Crystal; Symmetry; Case; Method; Remark; Result; measured
AlB2-type scandium diboride; -; -; rSCAN; -; N(E) within ~0.4 eV of E_F 0.267 states/eV per atom; -
monoclinic HfSnS2Se2; #6; two-dimensional crystal, 1-layer slab; HSE; doubtful; EA 6.0 eV; -
monoclinic In5AlAs6; #8; substitutional tin on the arsenic site (site 3 of 6), 4.17% Sn-doped; GGA-PBE; -; "lattice constant a 22.47 Å; unit-cell edge length b 4.341 Å; unit-cell parameter c 7.517 Å; mean distance between the dopant and its 4 nearest neighbours 2.757 Å; change in average atomic volume 1.113 %"; -
InAl4Sb5; Imm2; -; vdW-DF-cx; -; harmonic average of the effective mass of holes over crystal directions 0.142 m0; -
GeSi5C2; Pmm2; neutral C vacancy (site 2 of 2), 32-atom cell, from the pure elements; GGA-PBE; -; formation energy 1.5 eV; -
orthorhombic Ga2NAs; #31; -; SevenNet-l3i5 (machine-learned potential); -; E_form -0.1 eV per atom; -
orthorhombic AuCu2Sn; #63; (001) surface, thickness t = 8.8 Å; GGA-PBEsol; -; work function Φ 4.6 eV; -
stannite Cu2HgGeS4; #121; substitutional gallium on the mercury site, substitution level 1/4; r²SCAN; -; "lattice constant a 5.490 Å; unit-cell parameter c 10.48 Å; mean distance between the dopant and its 4 nearest neighbours 2.340 Å; change in average atomic volume -0.806 %"; -
triclinic Hf2Sn2SeS7; #1; -; GGA-PBEsol; doubtful: the gap is so narrow that the bands may be inverted; electron effective mass m* 0.57 m0; -
orthorhombic In2Ga2AsN3; #42; -; GGA-PBEsol; -; "calculated density 6.404 g/cm3; average nearest-neighbor distance 2.085 Å; lattice constant a 7.017 Å; unit-cell edge length b 7.224 Å; unit-cell parameter c 9.945 Å; average distance d_avg from As to the 4 nearest atoms 2.433 Å"; -
half-Heusler MgCuSn; -; substitutional cadmium on the magnesium site, substitution level 1/8; LAK; doubtful: it includes the strain energy of another functional's geometry; substitution energy 0.6 eV; -
half-Heusler YNiBi; F-43m; Se substituting for Bi, 1 in 8; MACE-MPA-0 (machine-learned potential); -; substitution energy 0.0 eV; -
orthorhombic CoNiGeSi; #25; (110) surface, thickness t = 6.7 Å; GGA-PBE; -; N(E) within ~0.2 eV of E_F 0.702 states/eV per atom; -
VCr2Se2Te4; -; two-dimensional crystal; GGA-PBEsol; -; "lattice constant a 3.452 Å; unit-cell edge length b 18.08 Å; average nearest-neighbor distance 2.522 Å; thickness d from the bottommost to the topmost atom 3.627 Å; average distance d_avg from Se to the 3 nearest atoms 2.438 Å"; -
cubic Ba2ZrSnO6; #225; substitutional antimony on the tin site, substitution level 1/4; vdW-DF-C09; doubtful: it includes the strain energy of another functional's geometry; substitution energy 2.1 eV; -
Zr2S3Se; P3m1; As substituting for S (site 2 of 3), 1 in 12; DFT-LDA; doubtful; N(E) within ~0.4 eV of E_F 0.364 states/eV per atom; -
orthorhombic CsYHgSe3; #63; (110) surface, thickness t = 8.1 Å; rev-vdW-DF2; -; EA 3.1 eV; -
α-germanium telluride; -; (11-20) surface, thickness t = 10.6 Å; PBE0@PBE; -; VBM depth below vacuum 5.4 eV; -
alpha-MoSi2; I4/mmm; (100) surface, 8.0 Å film; DFT-LDA; doubtful: it includes the strain energy of another functional's geometry; surface energy 3.1 J/m^2; -
PbBr2; P3m1; sheet, 4 layers; HSE06@PBE; -; computed direct band gap 3.382 eV; bulk PbBr2 (Pnma): band gap 4.1 eV (8 K, two-photon excitation spectroscopy)
rhombohedral In5As2Sb3; #160; (11-20) surface, thickness t = 4.5 Å; r²SCAN; -; computed direct band gap 1.709 eV; "bulk InAs0.4Sb0.6 (alloy, F-43m): optical gap 0.1 eV (298 K, approximate composition of gap minimum; may be raised by Moss-Burstein shift, optical absorption)"
orthorhombic chromium(III) oxychloride; #59; -; rev-vdW-DF2; -; volume per atom 16 Å³ per atom; -
matlockite PbFCl; -; -; PET-MAD-S 1.6 (machine-learned potential); -; volume per atom 21 Å³ per atom; volume 20.40 Å³/atom (diffraction)
hexagonal Mg5In; #189; (10-10) surface, thickness t = 14.4 Å; GGA-PBEsol; -; work function Φ 3.5 eV; -
trigonal W4Se5Te3; #156; -; HSE; -; "computed width of the largest electronic gap close to E_F 1.110 eV; computed highest occupied to lowest unoccupied eigenvalue gap 1.110 eV"; -
monoclinic Mo2SSe3; #11; -; PBE+D3(BJ); -; average spacing between neighboring layers 6.301 Å; -
hexagonal InGaSSe; #187; neutral gallium interstitial, 32-atom supercell, referenced to the pure elements; PBE+D3(BJ); doubtful; formation energy 1.2 eV; -
cubic rubidium auride; #221; (110) surface, thickness t = 8.9 Å; vdW-DF-C09; -; VBM depth below vacuum 3.2 eV; -
monoclinic GeSi2C2Sn; #8; -; GGA-PBEsol; -; N(E) within ~0.4 eV of E_F 0.180 states/eV per atom; -
monoclinic NbSnS4; #10; two-dimensional crystal, 1-layer slab; DFT-LDA; -; N(E) within ~0.2 eV of E_F 0.460 states/eV per atom; -
rock-salt LiCl; Fm-3m; Se substituting for Cl, 1 in 27; MACE-MPA-0+D3(BJ) (machine-learned potential); -; substitution energy 3.7 eV; -
trigonal HfTaNb2N4; #156; -; GGA-PBEsol; doubtful: it includes the strain energy of another functional's geometry; E_form -1.7 eV per atom; -